First-principles data

Task: estimate the PET-MAD-S 1.6 (machine-learned potential) result for Nb3C in Pmmn.
Answer: E_f -0.38 eV atom⁻¹

Task: estimate the r2SCAN result for ZrRh8Sb2(001) in Immm, #71 (thickness t = 18.2 Å).
Answer: surface energy σ 1.79 J/m²

Task: estimate the HSE12s result for Co2CuAl3(101) in P4/mmm, #123 (thickness t = 5.4 Å) (remark: doubtful: the cells may be in different spin or electronic states, so their differences needn't come from the stated change).
Answer: density of states within about 0.2 eV of the Fermi energy 0.228 states/eV per atom

Task: estimate the PBEsol result for V2IrC in P63/mmc.
Answer: density of states within about 0.2 eV of the Fermi energy 0.616 states/eV per atom, shear modulus (VRH average) 166.8 GPa, VRH-averaged elastic modulus E 421.7 GPa, elastic constant C11 525.7 GPa, elastic constant C12 177.4 GPa and elastic constant C13 171.5 GPa

Q: What does rev-vdW-DF2 give for a neutral Si-on-Nb antisite in TiSiNbGe3 in C2 (36-atom cell, from the pure elements) (remark: doubtful: it includes the strain energy of another functional's geometry)?
A: The defect formation energy is 3.84 eV.

Task: estimate the DD-RSH-CAM result for H at the O position in titanium dioxide-II in Pbcn, #60 (1 out of 32).
Answer: calculated maximum gap around the Fermi energy 3.302 eV, calculated energy gap between occupied and unoccupied states 1.409 eV, total spin moment per cell 1 μB and largest atomic spin magnetic moment 0.648 μB
As measured, TiO2 (Pbcn) has a band gap of 3.18 eV (powder, nanostructure, valence-loss EELS and UV-VIS diffuse reflectance).

Q: What does EAM (force field) give for Pt7Ag5 in C2/m, #12?
A: The shear modulus (VRH average) is 59.47 GPa, the VRH-averaged elastic modulus E is 163.5 GPa, the Poisson's ratio from the Hill-averaged bulk and shear moduli is 0.374, the longitudinal sound velocity v_l (polycrystalline) is 4.133 km s⁻¹, the transverse elastic wave velocity in the polycrystal is 1.851 km s⁻¹ and the Debye temperature from elastic constants is 251.0 K.

Task: estimate the optPBE-vdW result for Cu at the Pd position in Ti3Pd in Pm-3n, #223 (1 out of 8).
Answer: substitution energy 1.15 eV

Task: estimate the BEEF-vdW result for Ni2Co5CuAl8 in Amm2, #38 (remark: doubtful: it includes the strain energy of another functional's geometry).
Answer: alloy formation enthalpy from the Cmmm parent compounds NiCu3Al4 and NiCo3Al4 -1.820 meV atom⁻¹

Q: What does r²SCAN+SOC give for CsVS2 in C2/c?
A: The calculated energy band gap is 0.41 eV.

Q: What does MS2 give for neutral Ni on the Ge site in La2Ni2GeSi in P4mm, #99 (24-atom simulation cell)?
A: The density of states within about 0.4 eV of the Fermi energy is 0.801 states/eV per atom.

Task: estimate the SCAN+rVV10 result for full-Heusler cesium potassium antimonide(110) (thickness t = 6.0 Å) (remark: doubtful: it includes the strain energy of another functional's geometry).
Answer: surface energy σ 0.28 J/m²